Computed values

## In$_{5}$LiS$_{4}$Se$_{4}$ (P-42m), under uniaxial strain of +2% in the [110] direction, other dimensions fixed
DFT-HSE06 results
calculated smallest valence-to-conduction band gap at the same k-point: 2.053 eV

## corundum-type indium sesquioxide (R-3c)
QSGW results
calculated smallest valence-to-conduction band gap at the same k-point: 3.638 eV
expt.: In2O3 (Ia-3): band gap 2.61 eV

## RbTlF2 (Amm2)
DD-r2SCANH results
calculated smallest valence-to-conduction band gap at the same k-point: 5.976 eV

## CdPbSTe (R3m)
LAK results
calculated smallest valence-to-conduction band gap at the same k-point: 1.064 eV

## H2Ca2O3 (P-3m1)
DFT (LDA) results
calculated smallest valence-to-conduction band gap at the same k-point: 3.822 eV

## CCsFO$_{3}$Pb (P-6m2)
evGW0@r2SCAN results
calculated smallest valence-to-conduction band gap at the same k-point: 5.464 eV

## AuIrS$_{4}$ (P2/m), (001)-plane biaxial strain: +2.25%
DFT-HSE06 results
calculated smallest valence-to-conduction band gap at the same k-point: 1.674 eV
hole effective mass m$_{h}$* harmonically averaged over directions: 0.759 m₀
strain energy E$_{s}$: 12.15 meV per atom
direction-averaged in-plane stress σ$_{ip}$ (positive for tension): 4.422 GPa

## Cs2ZnGeSe4 (P4/nbm)
DFT-r2SCAN results
calculated smallest valence-to-conduction band gap at the same k-point: 1.877 eV

## As$_{4}$BGa$_{4}$P (Imm2)
PBE0 results
calculated smallest valence-to-conduction band gap at the same k-point: 1.652 eV

## Mg4La4N4SO3 (Cm)
PBEsol0 results
calculated smallest valence-to-conduction band gap at the same k-point: 2.544 eV

## GaInSSe (R3m), (0001)-plane biaxial strain: -0.8%
DFT (LDA) results
calculated smallest valence-to-conduction band gap at the same k-point: 0.579 eV

## O$_{3}$Sr$_{2}$Zn (P-3m1)
DFT-r2SCAN results
calculated smallest valence-to-conduction band gap at the same k-point: 3.147 eV

## BrGeP (P6$_{3}$mc)
r2SCAN+D3(BJ) results
calculated smallest valence-to-conduction band gap at the same k-point: 1.153 eV

## Zn7S2Se2Te3 (R3m)
DFT-HSE06 results
calculated smallest valence-to-conduction band gap at the same k-point: 1.319 eV

## gahnite (zinc aluminate), under uniaxial strain of +0.5% in the [110] direction
DFT-HSE06 results
calculated smallest valence-to-conduction band gap at the same k-point: 5.914 eV
strain energy E$_{s}$: 0.177 meV per atom
applied uniaxial stress (σ > 0 for tension): 1.427 GPa

## Hg$_{2}$MgTe$_{5}$Zn$_{2}$ (Imm2)
r2SCANh results
calculated smallest valence-to-conduction band gap at the same k-point: 1.194 eV

## Cd$_{3}$GeS$_{3}$Te (Amm2), -4.5% biaxial strain in (001), no Poisson relaxation
DFT-HSE06 results
calculated smallest valence-to-conduction band gap at the same k-point: 2.194 eV
hole effective mass m$_{h}$* harmonically averaged over directions: 0.489 m₀
direction-averaged in-plane stress σ$_{ip}$ (positive for tension): -5.551 GPa

## CaSeO3 (P21/c), +1.5% biaxial strain in the (010) plane, other dimensions held
DFT-PBEsol results
calculated smallest valence-to-conduction band gap at the same k-point: 4.359 eV

## Cd$_{2}$MgTe$_{3}$ (Cc), under uniaxial strain of +1% in the [010] direction, other dimensions fixed
MN12-SX results
calculated smallest valence-to-conduction band gap at the same k-point: 2.027 eV

## NaZnF$_{3}$ (sodium zinc fluoride) (R3c)
DFT-r2SCAN results
calculated smallest valence-to-conduction band gap at the same k-point: 4.581 eV

## CdBr$_{2}$ (cadmium(II) bromide), freestanding sheet, uniaxial strain ε$_{yy}$ = -1%, y in-plane and ⊥ shortest lattice vector
DFT-HSE06 results
calculated smallest valence-to-conduction band gap at the same k-point: 4.277 eV

## Ca3PSb (Pmmn), on the lattice of Sr3PSb
DFT-HSE06 results
calculated smallest valence-to-conduction band gap at the same k-point: 1.440 eV
optical transition energy (median): 3.685 eV

## Cu$_{2}$O$_{2}$Sr (I4$_{1}$/amd), (100)-plane biaxial strain: +1%
DFT-HSE06 results
calculated smallest valence-to-conduction band gap at the same k-point: 3.245 eV
hole effective mass m$_{h}$* harmonically averaged over directions: 0.911 m₀
strain energy E$_{s}$: 1.424 meV per atom
direction-averaged in-plane stress σ$_{ip}$ (positive for tension): 1.670 GPa
expt.: Cu2O2Sr (I41/amd): band gap 3.2 eV (p-type)

## AlNbO$_{6}$Pb$_{2}$ (Fm-3m)
vdW-DF3-opt1 results
calculated smallest valence-to-conduction band gap at the same k-point: 2.644 eV

## Cu$_{2}$HgS$_{2}$Se$_{2}$Sn (Fmm2), (001)-plane biaxial strain: +1.6%
DFT-HSE06 results
calculated smallest valence-to-conduction band gap at the same k-point: 0.539 eV

## LaHfNO2 (Pmma)
DFT-HSE06 results
calculated smallest valence-to-conduction band gap at the same k-point: 2.280 eV
expt.: LaHfNO2 (Pnma): band gap 3.35 eV

## SeTe$_{2}$ (P6$_{3}$mc), under uniaxial strain of +1.5% in the [0001] direction
HSE06+D3 results
calculated smallest valence-to-conduction band gap at the same k-point: 0.958 eV
strain energy E$_{s}$: 0.331 meV per atom
applied uniaxial stress (σ > 0 for tension): 0.276 GPa

## Si2CP4 (Aea2)
optB88-vdW results
remark: doubtful: the gap is so narrow that the bands may be crossed or inverted
calculated smallest valence-to-conduction band gap at the same k-point: 0.728 eV

## Al$_{3}$GaP$_{2}$Sb$_{2}$ (Amm2), under uniaxial strain of -3% in the [001] direction
r2SCAN+D3(BJ) results
calculated smallest valence-to-conduction band gap at the same k-point: 0.827 eV

## O$_{5}$Sc$_{2}$Sr$_{2}$ (P4/mmm), lattice parameters set to Sr$_{2}$Lu$_{2}$O$_{5}$ values
HISS results
calculated smallest valence-to-conduction band gap at the same k-point: 4.052 eV

## InGaSTe (Ima2), at 4.5 GPa
DFT-HSE06 results
calculated smallest valence-to-conduction band gap at the same k-point: 0.376 eV

## SSe$_{9}$Sn$_{4}$Ti (P3m1)
DFT (LDA) results
remark: doubtful: the gap is so narrow that the bands may be crossed or inverted
calculated smallest valence-to-conduction band gap at the same k-point: 0.242 eV